1. trigonal WMo2VSe8 (P3m1, #156): PBEsol+SOC density of states within about 0.4 eV of the Fermi level 0.185 states/eV per atom, largest spin moment on one atom 0.906 μB, largest orbital moment on one atom, in size 0.003 μB
2. monoclinic AgTlBr2Cl2 (Cm, #8): PET-OMat-S+D3(BJ) (machine-learned potential) (remark: without LO-TO splitting) top optical phonon 241 cm-1
3. orthorhombic ordered Co2Si0.5Ge0.5 (Pmn2_1, #31): GGA-PBEsol volume 10.7 Å³/atom
4. tetragonal copper cadmium germanium selenide, -4.5% biaxial strain parallel to (100): SOGGA energy relative to the unstrained cell 19.43 meV/atom, mean in-plane stress, positive in tension -3.062 GPa
5. tetragonal Hf2CrAg (P4/mmm, #123): r²SCAN elastic constant C13 109.9 GPa, elastic constant C33 151.4 GPa, elastic constant C44 44.54 GPa, Poisson's ratio (Hill average) 0.365, longitudinal speed of sound in a polycrystal 3.940 km/s, transverse speed of sound in a polycrystal 1.818 km/s
6. trigonal V2Pt3S6Se4 (P3m1, #156), constrained to the Nb2Pt3S6Se4 lattice: rev-vdW-DF2 density of states within about 0.4 eV of the Fermi level 0.419 states/eV per atom, spin polarisation near the Fermi level 61.49 %, largest spin moment on one atom 1.272 μB
7. Pt3Ir2Co5 (P3m1): GGA-PBEsol density 16.33 g/cm³, mean distance to the nearest neighbour 2.516 Å, lattice constant a 2.654 Å, lattice constant c 21.08 Å, mean distance from the Pt site to its 12 nearest neighbours 2.709 Å
8. cubic B4As3P (P-43m, #215): MACE-MPA-0 (machine-learned potential) volume 13.3 Å³/atom
9. trigonal PtNi2 (P-3m1, #164): LDA (VWN) density of states within about 0.2 eV of the Fermi level 1.636 states/eV per atom, mean Fermi velocity 2.796 10⁵ m/s, spin polarisation near the Fermi level -72.83 %, largest spin moment on one atom 0.709 μB
10. C10H12N2O4 (P-1): rVV10 volume 8.6 Å³/atom; vs expt.: volume = 9.23 Å³/atom (294 K, diffraction)
11. monoclinic Y2Mn2Ga2B (C2/m, #12), +1% biaxial strain parallel to (100): r²SCAN calculated band gap 0.00 eV
12. orthorhombic ordered Ta1.5Nb0.5WCo (Pmm2, #25), constrained to the Ta3NbW2Ru2 lattice: r²SCAN net moment 0.32 μB/atom
13. YSc2Pd3 (P4/mmm), -1.6% biaxial strain in the (001) plane: LAK density of states within about 0.2 eV of the Fermi level 0.593 states/eV per atom
14. CoNi (P4/nmm): optB86b-vdW volume 10.6 Å³/atom
15. triclinic Ni6In2Sn4BiSb (P1, #1): GGA-PBEsol energy of formation -0.22 eV/atom
16. tetragonal carbon diselenide (CSe2) (P4_2/mnm, #136), P = 0.5 GPa: r²SCAN+D3(BJ) (remark: doubtful) hole mass (harmonic mean over directions) 0.835 m_e
17. orthorhombic ordered In0.25Al0.75As (Amm2, #38): HSE06 calculated band gap 1.90 eV
18. rhombohedral Pb3CdS2Se2 (R3m, #160), -0.75% biaxial strain parallel to (11-20): GGA-PBEsol (remark: doubtful) mean electron mass 0.14 m_e
19. Co3Ni5 (I-4m2): HSE06 density of states within about 0.2 eV of the Fermi level 0.224 states/eV per atom, spin polarisation near the Fermi level -11.67 %, largest spin moment on one atom 2.247 μB
20. Ga5Al3TeSe7 (P3m1), -2.25% biaxial strain in the (0001) plane: HSE06+D3 lattice constant a 3.707 Å, lattice constant c 33.76 Å, density 4.587 g/cm³, mean distance to the nearest neighbour 2.449 Å, shortest distance from Te to its first shell of neighbours 2.576 Å, longest distance from Te to its first shell of neighbours 2.576 Å
21. tetragonal Rh4AuMg3 (I4/mmm, #139): r²SCAN energy of formation -0.34 eV/atom
22. monoclinic NbMn2Te6 (C2/m, #12), -1.6% biaxial strain parallel to (010): rVV10 net moment 0.44 μB/atom
23. orthorhombic ordered Ba0.25Sr0.75Se0.25Te0.75 (Amm2, #38): LDA (remark: doubtful) mean electron mass 0.32 m_e
24. orthorhombic Hf7NbC2N2 (Pmm2, #25): HSE12s calculated band gap 0.00 eV
25. Ba5Sr3Ca2Zn2 (I4mm), I4mm order with 53% unlike pairs: r²SCAN density 3.325 g/cm³, mean distance to the nearest neighbour 3.780 Å, lattice constant a 5.829 Å, lattice constant c 34.10 Å
26. rhombohedral TlGaF6 (R-3, #148): G0W0+BSE binding energy of the lowest direct exciton 0.999 eV, energy of the lowest bright exciton 5.247 eV, refractive index at 589 nm with excitons 1.636
27. monoclinic ordered Fr2MgSe1.5S0.5 (Cm, #8): GGA-PBEsol calculated smallest direct gap 2.228 eV
28. hexagonal aluminum antimonide (AlSb) (P6_3/mmc, #194): r²SCAN-L density of states within about 0.2 eV of the Fermi level 0.352 states/eV per atom, mean Fermi velocity 7.911 10⁵ m/s, energy relative to the Cm structure -122.3 meV/atom
29. hexagonal ordered Na0.75Li0.25GaC (P-6m2, #187): HSE06 (remark: doubtful) mean electron mass 0.38 m_e
30. hexagonal vanadium monoselenide (VSe) (P6_3/mmc, #194), -2% biaxial strain parallel to (0001): r²SCAN+SOC (remark: not the ground state; doubtful: the average over energy may be far from the value at the Fermi level itself, and can even change the other way) density of states within about 0.2 eV of the Fermi level 0.088 states/eV per atom
31. Ge4SiC5 (Cm), +0.5% uniaxial strain along [010]: r²SCAN energy relative to the unstrained cell 0.158 meV/atom, uniaxial stress, positive in tension 0.955 GPa
32. orthorhombic HAlS2 (Pmn2_1, #31): rev-vdW-DF2 (remark: doubtful) reflectance at 589 nm 19.38 %, refractive index at 589 nm 2.573, extinction coefficient at 589 nm 0.000